Calculated properties

DFT (r2SCAN) predicts that TaNiB (Cmcm) (at 2 GPa) has an average volume per atom of 10.9 Å³ per atom.
PET-OMat-S (machine-learned potential) predicts that CeNiAs₂ (P4/nmm, tetragonal) has an average volume per atom of 19.0 Å³ per atom.
DFT-PBEsol gives Mg2La2Sb2N (I4/mmm) an average volume per atom of 23.4 Å³ per atom.
SevenNet-l3i5 (machine-learned potential) gives Bi₂TeO₆ (Aea2, orthorhombic) (biaxial ε_∥ = -0.75%, (001) plane) an average volume per atom of 14.0 Å³ per atom.
MACE-MPA-0 (machine-learned potential) predicts that Ca₅Ir₃S₁₂ (P6̄2m, hexagonal) (+1.6% uniaxial strain parallel to [11̄00]) has an average volume per atom of 20.9 Å³ per atom.
MEAM (force field) predicts that Fe₄CoNi₃ (P4mm, tetragonal) (biaxial ε_∥ = +2%, (100) plane) has an average volume per atom of 11.8 Å³ per atom.
DFT (r2SCAN) gives ordered Sc₂CS₀.₅Te₀.₂₅Se₀.₂₅ (Imm2, orthorhombic) an average volume per atom of 16.3 Å³ per atom.
DFT (r2SCAN) gives Al₅SiTe₄ (I4/m, tetragonal) an average volume per atom of 23.4 Å³ per atom.
DFT-PBEsol gives Y2NiAl4Ge2 (I4/mmm) (-2.4% biaxial strain in the (110) plane) an average volume per atom of 17.4 Å³ per atom.
BEEF-vdW predicts that BaAl₂SnO₆ (P4/mmm, tetragonal) has an average volume per atom of 11.2 Å³ per atom.
MACE-MPA-0 (machine-learned potential) gives TlSe-type InGaSe2 (I4/mcm) (started as P4/ncc) an average volume per atom of 28.4 Å³ per atom.
DFT-PBEsol predicts that ordered AgAl₀.₅Ga₀.₅O₂ (P2/m, monoclinic) has an average volume per atom of 11.4 Å³ per atom.
DFT (LDA) gives ordered BaCd₀.₅Zn₀.₅OS (P3m1, trigonal) an average volume per atom of 21.6 Å³ per atom.
DFT (r2SCAN) predicts that Fe2Al3Ga (C2) has an average volume per atom of 12.5 Å³ per atom.
hybrid DFT (HSE06) predicts that Ba₂CuAgSb₂ (P6̄m2, hexagonal) (-2% uniaxial strain parallel to [112̄0]) has an average volume per atom of 30.5 Å³ per atom.
DFT-PBEsol gives HfNiGa₂ (Cmcm, orthorhombic) an average volume per atom of 14.8 Å³ per atom. As measured, HfNiGa2 (I4mm) has a volume of 15.16 Å³/atom (diffraction).
DFT-PBEsol gives Pt₃Pd₂In (Fddd, orthorhombic) (under 10 GPa) an average volume per atom of 14.8 Å³ per atom.
DFT (r2SCAN) predicts that Ti₂CN (C2/m, monoclinic) has an average volume per atom of 9.8 Å³ per atom.
SevenNet-0 (machine-learned potential) predicts that MgY₂SiN₄ (I4̄2m, tetragonal) has an average volume per atom of 14.9 Å³ per atom.
hybrid DFT (HSE06) predicts that Fe3AlInSi3 (P-1) (+2% biaxial strain in the (001) plane) has an average volume per atom of 12.9 Å³ per atom.
DFT (r2SCAN) predicts that B19 VPt (under 10 GPa) has an average volume per atom of 13.6 Å³ per atom. In experiments on VPt (P4/mmm) at ambient pressure, the volume is 14.08 Å³/atom (diffraction).
DFT-PBEsol gives orthorhombic LaTaO₄ (+1.5% uniaxial strain parallel to [100]) an average volume per atom of 13.6 Å³ per atom. Experiment gives unstrained LaTaO4 (Cmc21) a volume of 13.72 Å³/atom (diffraction).
r2SCAN-L predicts that MgLi₂SnS₄ (I4̄2m, tetragonal) has an average volume per atom of 21.7 Å³ per atom.
DFT (r2SCAN) gives Ga4Al4Sb5As3 (P3m1) an average volume per atom of 26.7 Å³ per atom.